Calculated properties

| Formula | Space group | Case | Method | Remark | Computed bandgap energy [eV] | experiment |
|---|---|---|---|---|---|---|
| ScTeCl | - | two-dimensional crystal, on the lattice of GaTeCl | DFT-r2SCAN | - | 2.2 | - |
| Ga3NO3 | No. 166 | +2% uniaxial strain along [11-20] | HSE06@PBE | - | 2.9 | - |
| LiC | No. 71 | +2.4% biaxial strain in the (001) plane | GW (G0W0 from PBE) | - | 5.7 | - |
| NiSi | No. 59 | +3.6% biaxial strain in the (001) plane | DFT-PBE | - | 0.0 | unstrained NiSi (Pnma): band gap = 0 eV (a metal, no gap) |
| Cd4SnS3Te2 | No. 107 | on the lattice of Pb4SnS3Te2 | DFT-PBE | - | 0.0 | - |
| PbGeCO6 | No. 3 | at 2.5 GPa | DFT-PBE | doubtful | 1.0 | - |
| RuCoSi4 | No. 166 | - | revPBE | - | 0.0 | - |
| SiGe5N8 | No. 9 | -0.8% biaxial strain in the (001) plane | DFT-PBEsol | - | 2.8 | - |
| GaN | No. 42 | - | HSE06@PBE | - | 1.9 | GaN (2H, P63mc): band gap = 3.44 eV (direct) |
| trigonal Se | - | +1% biaxial strain in the (0001) plane | PBE+D3(BJ) | - | 0.5 | unstrained Se (hexagonal, P3121): band gap = 1.74 eV (300 K) |
| A-type Y2O3 | - | - | GW (G0W0 from PBE) | - | 5.9 | Y2O3 (Ia-3): band gap = 5.6 eV (approximate value) |
| Hg2SSe | P3m1 | -2.4% biaxial strain in the (0001) plane | DFT-PBEsol | - | 0.0 | - |
| Mg2LiIr3In2 | No. 115 | on the lattice of Mg2LiNi3In2 | DFT-PBE | - | 0.0 | - |
| KBiO2 | No. 166 | - | PBEsol+D3 | - | 0.8 | - |
| 2H-SiC | - | +3.38% shear strain between [0001] and [1-100] | HSE06@PBE | - | 3.1 | unstrained SiC (2H, P63mc): band gap = 3.2 eV |
| Rb3TaO8 | No. 121 | - | DFT-PBE | - | 3.2 | - |